DFT results

* β-As2Te3 (space group R-3m), -4.5% uniaxial strain along [0001]: DFT (LDA) volume 25.9 Å³/atom; vs experiment: unstrained As2Te3 (C2/m): volume 28.45 Å³/atom (diffraction)
* ordered Sn₀.₂₅Si₀.₃₇₅Ge₀.₃₇₅ (space group Cm, no. 8): DFT-HSE06 volume 24.5 Å³/atom
* Ga₂In₂N₃As (space group P3m1, no. 156): DFT-r2SCAN volume 16.1 Å³/atom
* NbSiAs (space group P4/nmm, no. 129): DFT-HSE06 volume 15.9 Å³/atom; vs experiment: volume 16.04 Å³/atom (diffraction)
* AlYF₆ (space group Fm3̄m, no. 225): DFT-PBEsol volume 15.7 Å³/atom
* ordered ZnSe₀.₅Te₀.₅ (space group I4̄2d, no. 122): PBEsol+D3 volume 24.2 Å³/atom
* Nd₃SiN (space group Pm3̄m, no. 221): HISS (remark: doubtful: the cells may be in different spin or electronic states, so their differences needn't come from the stated change) volume 23.0 Å³/atom
* Pt₂Rh (space group P3̄m1, no. 164): PET-OMAD-S (machine-learned potential) volume 14.5 Å³/atom
* ordered TaAs₁.₂₅P₀.₇₅ (space group P1, no. 1): DFT-r2SCAN volume 17.2 Å³/atom
* 2H-WS2 (space group P63/mmc), at 4.5 GPa: DFT (LDA) volume 16.1 Å³/atom; vs experiment: WS2 (P63/mmc) at ambient pressure: volume 17.68 Å³/atom (diffraction)
* MnPt (space group R3̄m, no. 166): r2SCAN+rVV10 (remark: not the ground state; doubtful) volume 13.0 Å³/atom; vs experiment: MnPt (P4/mmm): volume 13.79 Å³/atom (diffraction)
* Mg₂SrSb₂ (space group I4/mmm, no. 139): Hartree-Fock volume 32.5 Å³/atom; vs experiment: Mg2SrSb2 (P-3m1): volume 29.96 Å³/atom (diffraction)
* ordered Rb₂PtSTe₀.₅Se₀.₅ (space group Cm, no. 8): DFT-PBEsol volume 28.5 Å³/atom
* LiTiTe2 (space group P-3m1): DFT-PBEsol volume 22.3 Å³/atom
* hR24-WB₃: SG4 volume 9.1 Å³/atom
* TiNi5P (space group P4/mmm): PET-OMat-S (machine-learned potential) volume 11.8 Å³/atom